First-principles data

## α-quartz GeO2
PBE+D3(BJ) results
enthalpy of formation: -1.53 eV/atom
observed: formation enthalpy -537.6 kJ/mol (hexagonal)

## orthorhombic BaPd2SbBi (Pmm2)
DFT-PBE results
enthalpy of formation: -0.72 eV/atom

## (11-20) rhombohedral Sc2CSe surface (R-3m), 3.5 Å thin film
DFT-PBEsol results
remark: doubtful: it includes the strain energy of another functional's geometry
specific surface energy: 1.21 J m⁻²

## (11-20) trigonal ZnMgSe2 surface (P3m1), 8.3 Å thin film
DFT-PBE results
mean NN distance: 2.463 Å
z_max − z_min of the slab's atomic positions: 6.728 Å
smallest interatomic separation: 2.395 Å

## Sb2S3, I at the S position (6-fold site) in a sheet, in-plane strain εxx = εyy = -0.5%, 16.7% I
HSEsol results
remark: doubtful
WF: 5.25 eV

## RbLaS2 (R-3m), neutral S vacancy, 28-atom cell
DFT-r2SCAN results
remark: doubtful: the moment doesn't fit the electron count, so bands are partly filled on this k-mesh
total spin magnetic moment of the cell: 1.098 μ_B
maximum atom-resolved spin moment: 0.042 μ_B

## rhombohedral AgLi (R-3m)
DFT (LDA) results
volume: 14.2 Å^3/atom
observed: AgLi (Pm-3m): volume 15.90 Å³/atom (diffraction)

## (100) tetragonal HfO2 surface (P42/nmc), 9.0 Å thin film
DFT-PBE results
mean NN distance: 2.066 Å
z_max − z_min of the slab's atomic positions: 7.359 Å
smallest interatomic separation: 2.012 Å